NiAs-type NbS: theory against experiment

### Lattice constant c
| source | value | notes |
|---|---|---|
| r2SCAN | 6.629 Å | calculated |
| PBEsol | 6.596 Å | calculated |
| PBE | 6.703 Å | calculated |
| lab | 6.39 Å | NiAs type |
| lab | 6.46 Å | diffraction |

### Volume
| source | value | notes |
|---|---|---|
| AM05+SOC | 15.23 Å³/atom | calculated |
| PET-OMat-S (machine-learned potential) | 15.7 Å³/atom | calculated |
| PBE | 15.64 Å³/atom | calculated |
| optB88-vdW | 15.77 Å³/atom | calculated |
| LAK | 16.44 Å³/atom | calculated |
| mBEEF | 15.28 Å³/atom | calculated |
| AM05 | 15.13 Å³/atom | calculated |
| LDA | 14.8 Å³/atom | calculated |
| r2SCAN | 15.61 Å³/atom | calculated |
| PBEsol | 15.12 Å³/atom | calculated |
| HSEsol | 14.89 Å³/atom | calculated |
| BLYP | 16.65 Å³/atom | calculated |
| rSCAN | 15.49 Å³/atom | calculated |
| HSE06 | 15.25 Å³/atom | calculated |
| lab | 15.42 Å³/atom | diffraction |

### Lattice constant a
| source | value | notes |
|---|---|---|
| PBEsol | 3.253 Å | calculated |
| PBE | 3.322 Å | calculated |
| r2SCAN | 3.297 Å | calculated |
| lab | 3.32 Å | NiAs type |
| lab | 3.33 Å | NiAs type |